Cu2O2Cl (P21/m, no. 11)
functional: r2SCAN
mean atomic volume: 16 Å³ per atom

calcium magnesium tungsten oxide Ca2MgWO6 (I4/m, no. 87)
functional: HSE06
mean atomic volume: 12 Å³ per atom
observed: Ca2MgWO6 (P21/c): volume = 11.60 Å³/atom (293 K, diffraction)

ScRhSe (F-43m)
functional: r²SCAN+rVV10
mean atomic volume: 18 Å³ per atom

cesium mercury arsenide Cs2HgAs2 (Pbcn, no. 60)
functional: HSEsol
mean atomic volume: 43 Å³ per atom

MnFe2As (Cmcm)
functional: r2SCAN
mean atomic volume: 14 Å³ per atom

MnYAsO (P4/nmm, no. 129)
functional: r2SCAN
mean atomic volume: 17 Å³ per atom

cesium samarium cadmium telluride CsSmCdTe3 (Cmcm, no. 63)
functional: PBE
mean atomic volume: 40 Å³ per atom
observed: volume = 37.87 Å³/atom (293 K, diffraction)

anti-K2NiF4-type Bi2Ba4O
functional: r2SCAN
mean atomic volume: 38 Å³ per atom

barium titanium oxide Ba2TiO4 (C2/m, no. 12)
functional: r2SCAN
mean atomic volume: 18 Å³ per atom
observed: Ba2TiO4 (P21/c): volume = 17.61 Å³/atom (diffraction)

silver bismuth oxide AgBiO2 (P21/m, no. 11)
functional: r2SCAN
mean atomic volume: 18 Å³ per atom

chromium vanadium oxide CrVO3 (R-3, no. 148)
functional: r2SCAN
mean atomic volume: 10 Å³ per atom

hafnium nickel silicide HfNi2Si3 (I4/mmm, no. 139)
functional: r2SCAN
mean atomic volume: 14 Å³ per atom

cesium barium cobalt oxide CsBaCo2O6 (P4/nmm, no. 129)
functional: r2SCAN
mean atomic volume: 13 Å³ per atom

cesium rhodium antimonide CsRh2Sb2 (I4/mmm, no. 139)
functional: r2SCAN
mean atomic volume: 28 Å³ per atom

copper beryllium fluoride CuBe2F6 (C2/c, no. 15)
functional: r2SCAN
mean atomic volume: 18 Å³ per atom

N2S3ClF (P21)
functional: r²SCAN+D4
mean atomic volume: 20 Å³ per atom

CaRu3B2 (P6/mmm)
functional: PBEsol
mean atomic volume: 13 Å³ per atom

CuSbCl (P-3m1)
functional: r²SCAN+rVV10
mean atomic volume: 24 Å³ per atom

palladium lead telluride Pd3Pb2Te (Cmcm, no. 63)
functional: r2SCAN
mean atomic volume: 22 Å³ per atom

AgBiTe2 (P3m1)
functional: r²SCAN+rVV10
mean atomic volume: 32 Å³ per atom
observed: AgBiTe2 (P-3m1): volume = 29.89 Å³/atom (diffraction)

strontium nickel phosphide SrNiP (P63/mmc, no. 194), non-spin-polarized
functional: r2SCAN
mean atomic volume: 20 Å³ per atom

barium fluoride BaF2 (P-6, no. 174)
functional: HSE06
mean atomic volume: 20 Å³ per atom
observed: BaF2 (Fm-3m): volume = 19.86 Å³/atom (diffraction)

TlCdBr3 (Pnma)
functional: r2SCAN
mean atomic volume: 31 Å³ per atom
observed: volume = 29.86 Å³/atom (diffraction)

lanthanum manganese iodide La9Mn2I8 (P-3m1, no. 164)
functional: r2SCAN
mean atomic volume: 33 Å³ per atom

sodium indium telluride NaInTe2 (R-3m, no. 166)
functional: PBE
mean atomic volume: 31 Å³ per atom
observed: NaInTe2 (I4/mcm): volume = 31.53 Å³/atom (diffraction)

scandium iron rhodium germanide ScFeRhGe (F-43m, no. 216)
functional: r2SCAN
mean atomic volume: 15 Å³ per atom

cesium iodide CsI (F-43m, no. 216)
functional: PBE
mean atomic volume: 84 Å³ per atom
observed: CsI (Pm-3m): volume = 47.62 Å³/atom (diffraction)

potassium strontium cadmium antimonide K2SrCdSb2 (Pmc21, no. 26)
functional: r²SCAN+rVV10
mean atomic volume: 33 Å³ per atom

MnIrZn intermetallic (I4mm, no. 107)
functional: r2SCAN
mean atomic volume: 14 Å³ per atom

Bi4As4Te3 (R-3m)
functional: r²SCAN+rVV10
mean atomic volume: 29 Å³ per atom

AlGe2O6H (Pmn21, no. 31)
functional: r2SCAN
mean atomic volume: 9 Å³ per atom

yttrium palladium arsenide YPd2As2 (I4/mmm, no. 139)
functional: r2SCAN
mean atomic volume: 18 Å³ per atom